According to PBEsol, the (111) face of 3C-Ag (4.8 Å slab) has a work function of 4.6 eV. In experiments on the (111) surface of Ag (Fm-3m), the work function is 4.46 eV ((111) face).
At the PBEsol level, Al16As4PN11 in I-42m shows a calculated electronic gap between occupied and empty levels of 0.000 eV.
According to PBE, SiGe in Fm-3m has a mean atomic volume of 18 Å³ per atom.
According to PBEsol, the (010) surface of MgZn2SeTe2 in Imm2 (6.4 Å film) has an E$_{surf}$ of 0.4 J m⁻².
According to PBEsol, the (11$\bar{2}$0) face of Pb$_5$S$_4$Se in R$\bar{3}$m (6.3 Å slab) has an average distance from each atom to its closest neighbor of 2.746 Å, a film thickness t from the outermost nuclear positions of 4.167 Å and a minimum distance between any two atoms of 2.630 Å.
At the PW91 level, CaMn2Se4 in Fd-3m (remark: not the ground state) shows a net magnetic moment μ of 1.1 Bohr magnetons per atom.
According to PBE+rVV10L, a nanosheet of In$_2$SeS in R3m (4-layer) has a calculated electronic band gap of 0.7 eV.
At the PBE level, YSc2Al2GaN6 in C2 shows a density ρ of 4.911 g/cm³, an average distance from each atom to its closest neighbor of 2.102 Å, a lattice parameter a of 5.457 Å, a lattice constant b of 9.364 Å, a unit-cell parameter c of 5.466 Å and a lattice angle β of the conventional cell of 110.6 deg.
According to PBEsol, the (001) face of Al in Fm$\bar{3}$m (10.0 Å slab) (remark: doubtful) has a D(E) averaged from about 0.2 eV below to about 0.2 eV above E$_F$ of 0.435 states/eV per atom.
According to PBE+D3(BJ), the (100) face of orthorhombic ZnSiN$_2$ in Pna2$_1$ (7.9 Å slab) has an E$_{vac}$ − E$_{VBM}$ of 5.6 eV.
At the PBE level, ZrSn$_3$O$_8$ (zirconium tin oxide) in I$\bar{4}$2m shows a ΔH$_f$ of -1.9 eV atom⁻¹.
At the PET-OMat-S (machine-learned potential) level, a neutral vacant Mo site (site 2 of 2) in δ-MoN in P6$_3$mc (in the molybdenum-rich limit, using a cell of 32 atoms) shows an energy of formation of 1.3 eV.